Relaxed structures from a DFT study of Fe on In's site in ZnInGaO4 (R3m); ordered model

They can include metastable forms, forms that only their symmetry keeps from distorting, and reference structures, such as a clean host or a free molecule. Many lattices were held, and may come from another functional.

A supercell with the defect (1 Fe, 9 Ga, 8 In, 36 O and 9 Zn atoms, charge +1, net moment 4 μB), relaxed in r2SCAN:
63
Lattice="-4.9757 -8.6182 0 -9.9514 0 0 3.3171 -3.8303 -8.603" pbc="T T T"
O -8.298 -10.525 -8.052
O -1.677 -10.501 -8.096
O -0.012 -7.663 -8.051
O -4.941 -4.806 -8.068
O -1.638 -4.803 -8.071
O 1.652 -4.797 -8.071
O -4.953 -10.513 -8.046
O -6.651 -7.651 -8.037
O -3.335 -7.672 -8.012
O -6.61 -3.837 -6.221
Ga -11.611 -10.573 -6.11
Ga -8.3 -10.537 -6.076
Ga -4.965 -10.533 -6.058
O -6.639 -9.576 -6.066
Ga -9.965 -7.659 -6.08
Ga -6.642 -7.651 -6.069
Ga -3.315 -7.675 -6.055
O -4.978 -6.714 -6.056
O -1.665 -6.705 -6.097
Ga -8.256 -4.768 -6.101
Ga -4.961 -4.796 -6.088
Ga -1.636 -4.795 -6.086
O -3.295 -3.833 -6.083
O 0.034 -3.836 -6.059
O -9.986 -9.595 -6.039
O -3.283 -9.606 -6.02
O -8.305 -6.673 -6.024
O -9.957 -7.667 -4.123
O -3.303 -7.683 -4.11
O -6.644 -7.634 -4.089
O -1.626 -4.793 -4.126
O -8.095 -4.658 -4.074
O -5.035 -4.747 -4.139
O -6.638 -2.169 -4.059
O -3.346 -1.919 -4.096
O -0.009 -1.911 -4.095
In -9.969 -9.595 -3.066
In -11.604 -6.705 -3.054
In -8.293 -6.672 -3.086
In -4.969 -6.671 -3.097
In -3.337 -3.851 -3.106
In -13.277 -9.599 -3.025
In -6.644 -9.567 -3.021
In -9.938 -3.815 -3.036
Fe -6.647 -3.815 -3.027
O -6.637 -5.473 -2.055
O -11.599 -8.649 -2.012
O -8.312 -8.596 -1.995
O -4.983 -8.579 -1.989
O -9.917 -5.735 -2.004
O -3.323 -5.735 -2.016
O -5.192 -3.004 -2.04
O -8.241 -2.911 -1.993
O -1.698 -2.884 -1.998
Zn -14.909 -8.621 -0.01
Zn -11.592 -8.621 -0.02
Zn -8.281 -8.606 -0.021
Zn -9.945 -5.735 -0.009
Zn -6.633 -5.707 -0.047
Zn -3.319 -5.741 -0.042
Zn -8.291 -2.886 -0.023
Zn -5.013 -2.897 -0.012
Zn -1.672 -2.872 -0.029

A supercell with the defect (1 Fe, 25 Ga, 24 In, 100 O and 25 Zn atoms, charge +1, net moment 4 μB), relaxed in r2SCAN:
175
Lattice="-8.2929 -4.7879 8.603 0 9.5758 8.603 -8.2929 4.7879 -8.603" pbc="T T T"
O -8.265 4.772 -6.202
Ga -6.618 3.821 -6.087
Ga -9.907 3.852 -6.102
Ga -8.289 6.655 -6.101
O -6.69 3.862 -4.136
O -9.735 3.967 -4.056
O -8.303 6.451 -4.058
In -13.263 1.924 -3.061
In -3.309 1.91 -3.068
In -9.935 1.954 -3.069
In -6.622 1.951 -3.09
In -5.001 4.758 -3.091
In -6.661 7.627 -3.071
In -8.298 10.525 -3.061
In -11.589 4.81 -3.026
Fe -8.309 4.796 -3.016
In -9.959 7.631 -3.027
O -11.573 2.894 -2.006
O -4.984 2.877 -1.997
O -8.284 3.141 -2.039
O -6.867 5.601 -2.04
O -9.893 5.712 -1.981
O -8.293 8.576 -2.006
Zn -9.937 0.013 -0.008
Zn -6.621 0.015 -0.011
Zn -11.614 2.881 -0.014
Zn -8.296 2.922 -0.016
Zn -4.97 2.869 -0.012
Zn -6.68 5.722 -0.016
Zn -3.324 5.727 -0.011
Zn -9.962 5.751 -0.009
Zn -8.302 8.618 -0.015
Zn -4.98 8.599 -0.008
O -9.939 1.944 0.534
O -6.655 1.942 0.536
O -5.01 4.792 0.535
O -6.654 7.635 0.533
O -13.278 1.925 0.559
O -3.307 1.909 0.575
O -11.613 4.788 0.563
O -8.319 4.802 0.59
O -9.953 7.663 0.563
O -8.307 10.536 0.559
Ga -11.596 -0.959 2.512
Ga -8.281 -0.949 2.523
Ga -4.957 -0.948 2.534
O -13.26 -0.002 2.517
O -9.944 0.013 2.494
O -6.617 0.014 2.509
Ga -13.28 1.906 2.529
Ga -9.954 1.922 2.529
Ga -6.637 1.926 2.529
Ga -3.303 1.907 2.545
O -11.625 2.863 2.523
O -8.298 2.878 2.522
O -4.967 2.868 2.501
Ga -14.94 4.775 2.533
Ga -11.621 4.787 2.54
Ga -4.987 4.785 2.529
Ga -1.658 4.767 2.533
O -13.282 5.739 2.521
O -6.642 5.747 2.521
O -3.321 5.723 2.509
O -9.969 5.755 2.539
Ga -3.319 7.646 2.522
Ga -13.271 7.662 2.537
Ga -9.956 7.671 2.54
Ga -6.642 7.658 2.528
O -11.611 8.634 2.522
O -8.292 8.636 2.523
O -4.983 8.605 2.493
Ga -8.291 10.548 2.53
Ga -4.968 10.522 2.512
Ga -11.605 10.551 2.533
O -6.628 11.484 2.517
O -3.267 -0.016 2.575
O -14.96 2.842 2.586
O -1.621 2.838 2.574
Ga -8.308 4.796 2.556
O -9.941 11.536 2.587
O -11.607 -0.965 4.466
O -8.289 -0.949 4.475
O -4.945 -0.94 4.489
O -13.301 1.89 4.507
O -9.964 1.913 4.49
O -6.635 1.925 4.488
O -3.321 1.917 4.503
O -14.941 4.761 4.485
O -11.624 4.775 4.497
O -8.3 4.792 4.5
O -4.985 4.784 4.488
O -1.659 4.753 4.489
O -13.264 7.658 4.489
O -9.947 7.679 4.497
O -6.639 7.672 4.489
O -3.322 7.652 4.475
O -4.969 10.534 4.466
O -11.593 10.559 4.486
O -8.287 10.573 4.507
In -8.288 -2.873 5.539
In -1.656 8.614 5.539
In -9.958 -0.002 5.553
In -6.631 0.009 5.552
In -11.621 2.861 5.572
In -8.301 2.872 5.569
In -4.987 2.879 5.581
In -13.276 5.733 5.562
In -9.959 5.749 5.566
In -3.323 5.738 5.552
In -6.638 5.753 5.569
In -14.923 8.616 5.551
In -11.603 8.631 5.562
In -8.288 8.632 5.572
In -4.978 8.625 5.553
O -9.953 -1.92 6.604
O -6.625 -1.911 6.6
O -11.658 0.932 6.614
O -8.301 0.95 6.625
O -4.972 0.958 6.634
O -13.308 3.787 6.618
O -9.965 3.826 6.626
O -6.644 3.836 6.631
O -3.316 3.827 6.633
O -14.936 6.688 6.61
O -11.618 6.707 6.62
O -8.296 6.716 6.626
O -4.973 6.714 6.625
O -1.658 6.693 6.6
O -13.26 9.59 6.61
O -9.934 9.63 6.619
O -6.636 9.628 6.614
O -3.314 9.579 6.604
Zn -9.947 -1.929 8.57
Zn -6.638 -1.919 8.563
Zn -8.3 0.943 8.6
Zn -4.986 0.957 8.609
Zn -9.951 3.822 8.599
Zn -6.635 3.831 8.605
Zn -3.321 3.84 8.609
Zn -14.925 6.691 8.581
Zn -11.606 6.701 8.595
Zn -8.285 6.707 8.599
Zn -4.966 6.717 8.6
Zn -1.657 6.709 8.563
Zn -16.564 9.564 8.58
Zn -13.257 9.579 8.581
Zn -3.303 9.579 8.569
O -8.288 -2.868 9.137
O -13.269 5.731 9.147
O -14.896 8.6 9.14
O -11.598 8.626 9.147
O -1.66 8.612 9.137
O -9.962 -0.03 9.168
O -6.639 -0.025 9.174
O -11.612 2.854 9.154
O -8.291 2.858 9.159
O -4.973 2.871 9.17
O -9.944 5.741 9.152
O -6.621 5.752 9.159
O -3.297 5.762 9.174
O -8.277 8.629 9.154
O -4.955 8.642 9.169
O -8.302 0.948 11.119
Ga -8.295 2.868 11.128
O -9.956 3.823 11.108
O -6.637 3.832 11.113
Ga -9.946 5.742 11.119
Ga -6.631 5.749 11.128
O -11.607 6.701 11.095
O -8.289 6.71 11.108
O -4.971 6.716 11.12
O -8.29 2.866 13.079
O -9.945 5.742 13.072
O -6.627 5.747 13.079
O -8.289 4.786 15.211

A supercell with the defect (1 Fe, 9 Ga, 8 In, 36 O and 9 Zn atoms, charge +1, net moment 4 μB), relaxed in HSE06:
63
Lattice="-4.9688 -8.6062 0 -9.9376 0 0 3.3125 -3.825 -8.6122" pbc="T T T"
O -1.673 -10.49 -8.099
O -4.94 -4.796 -8.063
O -1.639 -4.795 -8.065
O 1.652 -4.79 -8.075
O -8.288 -10.512 -8.049
O -4.949 -10.503 -8.041
O -3.331 -7.66 -8.006
O -0.011 -7.654 -8.047
O -6.641 -7.643 -8.033
O -6.606 -3.829 -6.205
Ga -11.595 -10.557 -6.126
Ga -8.289 -10.524 -6.075
Ga -4.958 -10.521 -6.057
O -6.631 -9.564 -6.06
Ga -3.31 -7.664 -6.054
Ga -9.951 -7.649 -6.08
Ga -6.632 -7.642 -6.068
O -1.661 -6.695 -6.089
Ga -8.246 -4.762 -6.114
Ga -4.958 -4.788 -6.087
Ga -1.635 -4.789 -6.083
O -3.294 -3.829 -6.075
O 0.036 -3.835 -6.055
O -9.974 -9.584 -6.037
O -3.278 -9.595 -6.022
O -8.292 -6.662 -6.024
O -4.972 -6.703 -6.05
O -9.94 -7.656 -4.123
O -3.299 -7.675 -4.11
O -6.637 -7.623 -4.088
O -1.623 -4.785 -4.124
O -8.085 -4.654 -4.065
O -5.031 -4.74 -4.134
O -6.628 -2.16 -4.053
O -3.343 -1.918 -4.094
O -0.008 -1.911 -4.094
In -9.954 -9.58 -3.072
In -11.587 -6.696 -3.062
In -8.282 -6.668 -3.087
In -4.961 -6.665 -3.105
In -3.329 -3.846 -3.114
In -13.259 -9.587 -3.027
In -6.635 -9.555 -3.032
In -9.924 -3.809 -3.036
Fe -6.636 -3.813 -3.041
O -6.627 -5.479 -2.066
O -5.179 -2.997 -2.052
O -11.582 -8.636 -2.024
O -8.299 -8.588 -2.006
O -4.977 -8.57 -2.003
O -9.904 -5.728 -2.016
O -3.317 -5.728 -2.031
O -8.23 -2.906 -2.001
O -1.695 -2.879 -2.008
Zn -14.89 -8.609 -0.019
Zn -11.579 -8.61 -0.022
Zn -8.273 -8.596 -0.024
Zn -9.932 -5.73 -0.01
Zn -6.629 -5.698 -0.041
Zn -3.313 -5.733 -0.049
Zn -8.28 -2.88 -0.022
Zn -5.006 -2.893 -0.007
Zn -1.669 -2.871 -0.032

A supercell with the defect (1 Fe, 9 Ga, 8 In, 36 O and 9 Zn atoms, charge +1, net moment 4 μB), relaxed in PBEsol:
63
Lattice="-4.9748 -8.6167 0 -9.9497 0 0 3.3166 -3.8296 -8.5971" pbc="T T T"
O -1.678 -10.498 -8.091
O -4.939 -4.805 -8.059
O -1.635 -4.806 -8.07
O 1.652 -4.798 -8.064
O -8.297 -10.523 -8.049
O -4.951 -10.511 -8.042
O -6.657 -7.651 -8.03
O -3.336 -7.671 -8.007
O -0.011 -7.664 -8.044
O -6.606 -3.838 -6.222
Ga -11.61 -10.575 -6.102
Ga -8.299 -10.536 -6.07
Ga -4.963 -10.532 -6.053
O -6.639 -9.575 -6.058
Ga -9.965 -7.659 -6.073
Ga -6.643 -7.65 -6.063
O -4.978 -6.72 -6.056
O -1.666 -6.705 -6.093
Ga -8.253 -4.765 -6.09
Ga -4.955 -4.798 -6.079
Ga -1.633 -4.795 -6.081
O -3.288 -3.831 -6.082
O 0.035 -3.836 -6.052
O -9.986 -9.597 -6.027
O -3.281 -9.608 -6.009
Ga -3.314 -7.677 -6.048
O -8.305 -6.671 -6.007
O -9.957 -7.668 -4.117
O -3.302 -7.685 -4.102
O -6.642 -7.631 -4.079
O -5.017 -4.757 -4.139
O -1.623 -4.794 -4.119
O -8.083 -4.648 -4.06
O -3.347 -1.92 -4.087
O -0.013 -1.909 -4.088
O -6.64 -2.189 -4.043
In -9.97 -9.598 -3.062
In -8.292 -6.667 -3.089
In -4.966 -6.669 -3.093
In -3.336 -3.854 -3.105
In -13.277 -9.599 -3.017
In -6.645 -9.564 -3.01
In -11.601 -6.705 -3.05
In -9.936 -3.813 -3.031
Fe -6.651 -3.81 -3.006
O -6.636 -5.449 -2.054
O -11.597 -8.651 -2.007
O -8.314 -8.591 -1.994
O -4.984 -8.574 -1.982
O -9.915 -5.735 -2
O -3.32 -5.735 -2.01
O -5.205 -3.015 -2.038
O -8.256 -2.904 -1.979
O -1.703 -2.885 -1.995
Zn -11.588 -8.621 -0.015
Zn -8.277 -8.605 -0.022
Zn -9.943 -5.735 -0.007
Zn -6.632 -5.705 -0.048
Zn -3.32 -5.742 -0.039
Zn -8.295 -2.884 -0.015
Zn -5.012 -2.901 -0.013
Zn -1.674 -2.871 -0.029
Zn -9.932 -0.004 -0.005
